First-principles data

Formula & Symmetry & Case & Method & Remark & Result & experimental value \\
\hline
ordered Mg0.6Zn0.4S0.6Se0.4 & R3m & - & CAM-B3LYP & - & calculated minimum direct energy gap 5.780 eV & - \\
CuPN2 & I-42d & +2.4% [001] uniaxial strain, lateral dimensions fixed & DFT-r2SCAN & - & calculated minimum direct energy gap 2.456 eV & - \\
SrGa2P2 & P63/mmc & at the lattice parameters of SrAl2P2 & evGW@r2SCAN & - & calculated minimum direct energy gap 1.398 eV & - \\
B1 aluminum nitride & - & (001) plane strained biaxially by -3.6% & WC & - & calculated minimum direct energy gap 5.931 eV & AlN (F-43m): smallest direct gap = 5.93 eV (film, spectroscopic ellipsometry) \\
CO2 & P42/mnm & - & PBEsol+D3(BJ) & - & calculated minimum direct energy gap 7.173 eV & - \\
chalcopyrite cadmium germanium arsenide & I-42d & uniaxial strain ∥ [110]: +3% & DFT-HSE06 & - & calculated minimum direct energy gap 0.370 eV; energy difference ΔE with respect to the unstrained lattice 6.161 meV per atom; uniaxial stress (+ tensile, − compressive) 2.472 GPa & unstrained CdGeAs2 (I-42d): band gap = 0.53 eV (0 K) \\
Cs2K2Mg4SbAs3 & I4mm & +1.5% biaxial strain in the (001) plane & DFT-HSE06 & - & calculated minimum direct energy gap 1.671 eV; energy difference ΔE with respect to the unstrained lattice 2.212 meV per atom; ⟨σ∥⟩ (tension positive) 0.748 GPa & - \\
Cu2CaSiS4 & I-42m & - & DFT-HSE06 & - & calculated minimum direct energy gap 3.302 eV & - \\
MgCN2 (magnesium cyanamide) & R-3m & +1% (11-20) biaxial strain, out-of-plane dimension fixed & DFT-HSE06 & - & calculated minimum direct energy gap 5.871 eV; energy difference ΔE with respect to the unstrained lattice 2.017 meV per atom; ⟨σ∥⟩ (tension positive) 3.190 GPa & - \\
half-Heusler titanium nickel tin & - & - & DFT-HSE06 & - & calculated minimum direct energy gap 1.558 eV & - \\
BaWF6 & R-3m & - & B3LYP & doubtful: a missing or small moment may come from starting with too little spin, or none & calculated minimum direct energy gap 1.881 eV & - \\
ordered LiBa0.5Ca0.5P & P-3m1 & - & DFT-PBEsol & - & calculated minimum direct energy gap 0.896 eV & - \\
NaMgAs & P-6m2 & - & DFT-HSE06 & - & calculated minimum direct energy gap 1.141 eV & - \\
gamma-InSe & R3m & +1.12% shear strain between [1-100] and [11-20] & GW (G0W0@r2SCAN) & - & calculated minimum direct energy gap 1.429 eV & unstrained InSe (rhombohedral, R3m): smallest direct gap = 1.35 eV \\
ordered Mg0.6Zn0.4O & R-3m & - & DFT-HSE06 & - & calculated minimum direct energy gap 4.731 eV & - \\
YGaSe3 & P3m1 & - & PBE0 & - & calculated minimum direct energy gap 1.728 eV & - \\
CsAlSbH & R3m & - & DFT-r2SCAN & - & calculated minimum direct energy gap 2.130 eV & - \\
Ba4As2ClBr & P2/m & on the lattice of Sr4As2ClBr & DFT-HSE06 & - & calculated minimum direct energy gap 1.365 eV & - \\
GeSi3C4 & P-4m2 & -3% uniaxial strain along [001] & DFT-HSE06 & - & calculated minimum direct energy gap 2.135 eV & - \\
K5H4F & Immm & - & DFT-HSE06 & - & calculated minimum direct energy gap 4.822 eV & - \\
stannite-type Cu2HgSiTe4 & - & - & DFT-PBEsol & doubtful: the gap is so narrow that the bands may be crossed or inverted & calculated minimum direct energy gap 0.052 eV & - \\
BaHfSb2O8 & P-3m1 & - & DFT-HSE06 & - & calculated minimum direct energy gap 4.363 eV & - \\
TaRuSb & F-43m & - & DD-RSH-CAM & - & calculated minimum direct energy gap 2.317 eV & - \\
HgZn4SSe4 & R3m & +1% biaxial strain in the (10-10) plane, other dimensions held & DFT-PBEsol & doubtful: the gap is so narrow that the bands may be crossed or inverted & calculated minimum direct energy gap 0.124 eV & - \\
KSrRhH6 & F-43m & - & DFT (LDA) & - & calculated minimum direct energy gap 2.865 eV & - \\
ordered Ga0.25Al0.75As & Amm2 & - & DFT-r2SCAN & - & calculated minimum direct energy gap 1.569 eV & Ga0.25Al0.75As (alloy, F-43m): smallest direct gap = 2.42 eV (300 K, Schottky barrier photoresponse) \\
Sc2O2S (scandium oxysulfide) & P-3m1 & uniaxial strain ∥ [0001]: -3% & DFT-r2SCAN & - & calculated minimum direct energy gap 3.395 eV & - \\
CsMgP & P4/nmm & - & DFT-r2SCAN & - & calculated minimum direct energy gap 1.701 eV & - \\
Ag2ZnBr4 & I-4 & at the lattice parameters of Ag2ZnCl4 & DFT-HSE06 & - & calculated minimum direct energy gap 3.311 eV & - \\
zinc-blende beryllium sulfide & - & uniaxial strain ∥ [110]: +1% & DFT-r2SCAN & - & calculated minimum direct energy gap 6.175 eV & - \\
Li2InGaSe4 & I-4 & - & DFT-HSE06 & - & calculated minimum direct energy gap 2.852 eV & - \\
HfPtSi & F-43m & uniaxial strain ∥ [001]: -2% & MGGAC & - & calculated minimum direct energy gap 2.350 eV & - \\